Calculated properties

crystal & symmetry & system & theory & result & experiment \\
\hline
MgTe & F-43m & - & DFT-LDA & bulk modulus 39 GPa & - \\
tetragonal zirconia & - & +3% [110] uniaxial strain, lateral dimensions fixed & DFT (PBE) & electron effective mass 0.78 m_e & - \\
WRe & Pm-3m & - & DFT (r2SCAN) & formation energy 0.1 eV/atom & - \\
ordered La$_{3}$Al$_{0.5}$In$_{0.5}$N & Fm$\bar{3}$m & - & DFT (PBE) & transverse speed of sound in a polycrystal 2.624 km/s; elastic Debye temperature 289.0 K & - \\
CaF$_{2}$ (calcium fluoride) & Fm$\bar{3}$m & +4.5% equibiaxial strain in (001) & DFT (PBEsol) & volume 14 Å³/atom & unstrained CaF2 (Fm-3m): volume = 13.59 Å³/atom (diffraction) \\
As2 Ca1 Mg2 & P$\bar{3}$m1 & +0.75% equibiaxial strain in (0001) & PET-MAD-S 1.6 (machine-learned potential) & energy relative to the unstrained cell 1.007 meV/atom; mean in-plane stress, positive in tension 0.910 GPa & - \\
zinc-blende InAs & F-43m & at 3 GPa & DFT (PBEsol) & longitudinal speed of sound in a polycrystal 4.234 km/s; transverse speed of sound in a polycrystal 2.118 km/s; elastic Debye temperature 236.1 K & InAs (F-43m) at ambient pressure: longitudinal speed of sound = 4.28 km/s, transverse speed of sound = 2.35 km/s; InAs (sphalerite, F-43m) at ambient pressure: Debye temperature = 249 K \\
epsilon-FeSi & P213 & at 16 GPa & PET-OMAD-S (machine-learned potential) & longitudinal speed of sound in a polycrystal 8.535 km/s; transverse speed of sound in a polycrystal 4.760 km/s; elastic Debye temperature 732.1 K & FeSi (P213) at ambient pressure: Debye temperature = 680 K (single crystal, from elastic constants, from measured low-temperature elastic constants) \\